Formula  Space group  measured  Method  Atomic volume [Å³ per atom]
tetragonal DyAgAu4  I-4m2, #119  -  DFT-PBEsol  19.1
orthorhombic PtPd2Cu  Cmcm, #63  -  DFT-r2SCAN  14.3
L10 VPt  -  volume = 14.08 Å³/atom (diffraction)  DFT-r2SCAN  14.0
monoclinic Hf4Cu11Ni  Cm, #8  -  DFT-r2SCAN  13.8
monoclinic PtI3  C2/c, #15  -  DFT-r2SCAN  35.2
HfScNbB6  P-6m2  -  PET-MAD-S 1.6 (machine-learned potential)  9.7
tetragonal Mg3Ir2Ag  P4/mmm, #123  -  PET-OMat-S (machine-learned potential)  16.1
LaCo2Zn5  Immm  -  SevenNet-l3i5 (machine-learned potential)  16.6
monoclinic CsVCl6  C2/m, #12  -  DFT-PBEsol  29.7
PdCuAg5Au  Fmm2  -  PET-OMAD-S (machine-learned potential)  15.7
triclinic YS2  P-1, #2  -  M06-SX  23.1
hexagonal Sc2Co3Ge  P63/mmc, #194  -  DFT-HSE06  13.7
monoclinic Al12CoNi2  C2/m, #12  -  PET-OMat-S (machine-learned potential)  15.3
monoclinic Nb4CuNiAl6  P2/m, #10  -  PET-OMat-S (machine-learned potential)  15.2
rhombohedral Sc4Rh2AuCu  R-3m, #166  -  DFT-r2SCAN  17.4
orthorhombic Y3CuPd3Ga4  Imm2, #44  -  DFT-PBEsol  18.3
rhombohedral Ag5Sn  R32, #155  -  DFT-HSE06  18.6
monoclinic BaSrTl4S4  P2/m, #10  -  rVV10  30.9
monoclinic CaMo2O6  C2/m, #12  -  DFT-r2SCAN  15.4
monoclinic Ba4CaMg3Ge4  Pm, #6  -  DFT-HSE06  29.8
hexagonal SrPt3Ga2  P6/mmm, #191  -  AM05  18.0
trigonal YGaGe  P3m1, #156  -  DFT-r2SCAN  21.0
Ti4Fe3RuAl8  P-43m  -  DFT-r2SCAN  13.6
tetragonal RbLiCdTe2  I-4m2, #119  -  PET-OMat-S (machine-learned potential)  33.6